Computed values

A neutral Zr vacancy defect in ZrVRh6 [P4/mmm, no. 123] (simulation box of 32 atoms) was studied in optB88-vdW, where its near-Fermi-level density of states (DOS, window half-width ≈ 0.4 eV) equals 0.941 states/eV per atom.
Neutral Sc on the Y site in YScSe2 [P-3m1, no. 164] (simulation box of 36 atoms) was studied in r²SCAN+SOC, where its near-Fermi-level density of states (DOS, window half-width ≈ 0.4 eV) equals 0.616 states/eV per atom.
Rh incorporated on the Ge sublattice in A15 Nb3Ge (1 out of 8) was studied in HSE06, where its near-Fermi-level density of states (DOS, window half-width ≈ 0.4 eV) equals 0.751 states/eV per atom.
Within PBEsol, Te incorporated on the S sublattice in Sc2SbS [R-3m, no. 166] (1 out of 7) is found to have a near-Fermi-level density of states (DOS, window half-width ≈ 0.4 eV) of 0.446 states/eV per atom.
Within r2SCAN, the Sr2AgZn (010) surface [Amm2, no. 38] (film thickness 9.1 Å) is found to have a work function Φ of 2.90 eV.
A freestanding sheet of WMoS4 [Cmm2, no. 35] (thickness of 2 layers) was studied in PET-MAD-S 1.6+D3(BJ) (machine-learned potential), where its cleavage energy equals 0.53 J m⁻².
Within HSE06, the Ga2SiS (110) surface [I-42d, no. 122] (film thickness 5.9 Å) is found to have a CBM depth below vacuum of 4.60 eV.
Within r²SCAN+D3(BJ), a freestanding sheet of Hf2TiSe6 [P-31m, no. 162] (1L nanosheet) is found to have a calculated smallest direct gap of 0.872 eV.
the Sn2HgS3 (110) surface [I4/mmm, no. 139] (film thickness 11.5 Å) was studied in vdW-DF-cx (remark: doubtful: it includes the strain energy of another functional's geometry), where its E_surf equals 0.36 J m⁻².
Within PBEsol, TbTiSi [P4/nmm, no. 129] is found to have a near-Fermi-level density of states (DOS, window half-width ≈ 0.2 eV) of 3.056 states/eV per atom, a spin polarization around the Fermi energy of -67.82 % and a highest spin moment of any atom of 6.074 μ_B. In the lab, it shows an ordered moment of 8.5 μB (for Tb, 2 K, neutron powder diffraction).
SnSi6 [C2/m] was studied in r2SCAN, where its unit-cell parameter a equals 6.857 Å, its b lattice parameter equals 3.960 Å and its c lattice constant equals 22.82 Å.
Within r²SCAN+D3(BJ), TiHfTaSe6 [P1, no. 1] is found to have a near-Fermi-level density of states (DOS, window half-width ≈ 0.4 eV) of 0.387 states/eV per atom.
A neutral Al vacancy defect (next to 6 Al, 2 Co and 6 Ru) in RuCoAl2 [Pmm2, no. 25] (relative to the pure elements, supercell of 24 atoms) was studied in r2SCAN, where its formation energy equals 4.56 eV.
Within rVV10, a neutral Te vacancy defect in MnNiSTe [R3m, no. 160] (relative to the pure elements, supercell of 28 atoms) is found to have a formation energy of 2.12 eV.
Pt2PdB [Cmcm] was studied in PBEsol, where its bulk modulus B0 equals 244 GPa.
Within r2SCAN, the (10-10) surface of Cs2LiCrBr6 [P-3m1] (12.9 Å film) is found to have a calculated band gap Eg of 2.19 eV.